Simulation summary

crystal	space group	case	theory	remark	result	measured
Ca	-	thin (110)-oriented layer, about 14 Å thick	PBEsol	-	work function 2.83 eV	-
WTiTe2Se2	-	free-standing 2D crystal	r²SCAN	doubtful: it includes the strain energy of another functional's geometry	formation energy -0.56 eV/atom	-
hexagonal ScAl2N3 (scandium aluminum nitride)	P63mc	Hg replacing Sc, 1 in 6	r²SCAN	-	net spin moment of the cell 1 μB; largest spin moment on one atom 0.202 μB	-
rhombohedral HgZnTe2 (mercury zinc telluride)	R3m	(11-20) slab, 4.4 Å film	PBEsol	-	surface energy 0.19 J/m2	-
orthorhombic CoNi3Si8 (cobalt nickel silicide)	Cmmm	Au replacing Ni (site 1 of 2), 1 in 6	r²SCAN	-	density of states within about 0.4 eV of the Fermi level 0.231 states/eV per atom	-
Au3AgIn	P3m1	(11-20) surface, 9.2 Å film	r²SCAN	-	density of states within about 0.2 eV of the Fermi level 0.332 states/eV per atom	-
monoclinic SnGe3Si2N8	Pm	neutral Ge vacancy (site 2 of 3), 28-atom cell	PBE+D3	-	net spin moment of the cell 4 μB; largest spin moment on one atom 0.340 μB	-
Si3P4	I-43d	neutral P vacancy, 28-atom cell	PBEsol	doubtful: the average over energy may be far from the value at the Fermi level itself, and can even change the other way	density of states within about 0.4 eV of the Fermi level 0.314 states/eV per atom	-
orthorhombic WTe2	-	free-standing 2D crystal, 1 layer	PBE+D3(BJ)	-	work function 4.35 eV	WTe2 (Pmn21): work function 4.9 eV ((001) face, laser ARPES)
diaspore (HAlO2)	-	(110) slab, 6.9 Å film	PBE	-	ionization potential 5.94 eV	-
w-BN(11-20) surface	P63mc	10.2 Å film	PBEsol	-	electron affinity 2.78 eV	BN (cubic, F-43m): electron affinity -0.3 eV
trirutile MgTa2O6(100) surface	-	7.1 Å film	LDA	-	electron affinity 5.17 eV	-
hexagonal In2S3 (indium sulfide)	P61	Ga replacing In (5-fold site), 1 in 12	r²SCAN	doubtful: it includes the strain energy of another functional's geometry	substitution energy 0.16 eV	-
orthorhombic FeTaO4 (iron tantalum oxide)	Cmcm	-	HSE06	doubtful: the step to a band edge, which was taken from another method's bands, may not hold here	calculated band gap 2.86 eV	-
ScAlB2N4	Pm	-	r²SCAN	-	hole mass (harmonic mean over directions) 1.306 m_e; highest zone-centre vibration of the computed cell 1071 cm⁻¹	-
trigonal SrCd2Sb2 (strontium cadmium antimonide)	P-3m1	(11-20) slab, 7.2 Å film	PBEsol	-	ionization potential 3.91 eV	-
monoclinic HfSnSe4 (hafnium tin selenide)	C2/m	-	GLLB-SC	-	electron effective mass 0.63 m_e	-
orthorhombic WMoN2 (tungsten molybdenum nitride)	Imm2	(100) slab, 4.3 Å film	PBE	-	density of states within about 0.2 eV of the Fermi level 0.692 states/eV per atom	-
triclinic Be2ZnCd3Te6 (beryllium zinc cadmium telluride)	P1	neutral Zn antisite on the Be site (site 2 of 2), 36-atom cell, from the pure elements	PBEsol	-	formation energy -0.21 eV	-
trigonal Mg4SnSi3N8	P3m1	-	PBE	-	calculated band gap 0.78 eV	-
monoclinic HfO2(010) surface	P21/c	7.7 Å film	PBEsol	-	surface energy 2.71 J/m2	-
monoclinic intermetallic MoRuNi(100) surface	C2/m	9.3 Å film	r²SCAN	-	mean distance to the nearest neighbour 2.472 Å; distance between the film's outermost nuclei 8.316 Å; shortest distance between two atoms 2.428 Å	-
Cs3Rb3Cl3IBr2	Cmm2	-	PBEsol	-	formation energy -1.88 eV/atom	-
Li4CaB2O6	Pnnm	-	MACE-MPA-0+D3(BJ) (machine-learned potential)	-	volume 10.0 Å³/atom	-
tetragonal HfNbC2 (hafnium niobium carbide)	P4/mmm	neutral Nb antisite on the Hf site, 32-atom cell	r²SCAN	-	density of states within about 0.4 eV of the Fermi level 0.273 states/eV per atom	-
cubic GaSc3N4 (gallium scandium nitride)	P-43m	neutral F interstitial, 32-atom cell	PBEsol	-	net spin moment of the cell 0.994 μB; largest spin moment on one atom 0.112 μB	-
rhombohedral intermetallic FePd(11-20) surface	R-3m	9.5 Å film	PBEsol	doubtful: it includes the strain energy of another functional's geometry	surface energy 2.16 J/m2	-
rock-salt PbTe(001) surface	-	19.3 Å film	r²SCAN	-	surface energy 0.20 J/m2	-
monoclinic SiO2(010) surface	Cc	4.3 Å film	WC	-	calculated smallest direct gap 5.567 eV	bulk SiO2 (P42/mnm): optical gap 8.75 eV (single crystal, 290 K, optical absorption threshold)
orthorhombic MoReS4 (molybdenum rhenium sulfide)	Pmmn	free-standing 2D crystal, 1 layer	PBE	-	work function 4.34 eV	-
trigonal Mo3TaS6Se2	P3m1	neutral Mo vacancy (site 3 of 3), 36-atom cell, from the pure elements	PET-OMat-S (machine-learned potential)	doubtful: it includes the strain energy of another functional's geometry	formation energy 6.00 eV	-
tetragonal CeZnSbO(100) surface	P4/nmm	4.1 Å film	PET-OMat-S (machine-learned potential)	-	surface energy 0.44 J/m2	-